At the DFT (PBEsol) level, Fe1 Mn1 in Pm-3m shows a magnetization M of 1.5 μ_B/atom.

According to HSE06 hybrid DFT, Hg1 Mn1 Zn3 Zr1 in R3m (remark: doubtful: it includes the strain energy of another functional's geometry) has a ΔHf of 0.0 eV/atom.

At the HSE06 hybrid DFT level, Na1 O3 Ta1 in R3c shows an average electron effective mass of 0.53 m_e.

According to DFT (PBEsol), Ag2 O3 in Fdd2 has a V/N of 12 Å³ per atom. Experiment gives Ag2 O3 (Fdd2) a volume of 12.36 Å³/atom (diffraction).